RbAuCl$_2$ (space group I-42m)
functional: r²SCAN+rVV10
volume per atom: 28.9 Å³ per atom

AgVO3 (space group Pmc21)
functional: r2SCAN
volume per atom: 12.8 Å³ per atom
lab value: AgVO3 (C2/c): volume = 14.08 Å³/atom (diffraction)

GaPBr$_4$Cl$_4$ (space group P-4m2)
functional: r²SCAN+rVV10
volume per atom: 29.1 Å³ per atom

Lu$_4$RuIr (space group P4/mmm)
functional: r2SCAN
volume per atom: 23.1 Å³ per atom

YBC (space group Pnnm)
functional: r2SCAN
volume per atom: 14.2 Å³ per atom

Hf$_3$NiZn$_3$Ga$_2$ (space group P-62m)
functional: r2SCAN
volume per atom: 16.0 Å³ per atom

Ge2As2Se3S2 (space group P-3m1)
functional: vdW-DF-cx
volume per atom: 21.3 Å³ per atom

Tl3Pb (space group Pm-3m)
functional: r2SCAN
volume per atom: 30.1 Å³ per atom

Sr$_3$Au$_2$O$_6$ (space group P1)
functional: r2SCAN
volume per atom: 16.7 Å³ per atom

Y$_2$Sc$_3$Pt$_2$ (space group C2/c)
functional: r2SCAN
volume per atom: 23.8 Å³ per atom

BaIn$_2$Ga$_2$ (space group I4/mmm)
functional: r2SCAN
volume per atom: 26.0 Å³ per atom

Y$_2$MgZrSb$_2$ (space group P-4m2)
functional: r2SCAN
volume per atom: 25.3 Å³ per atom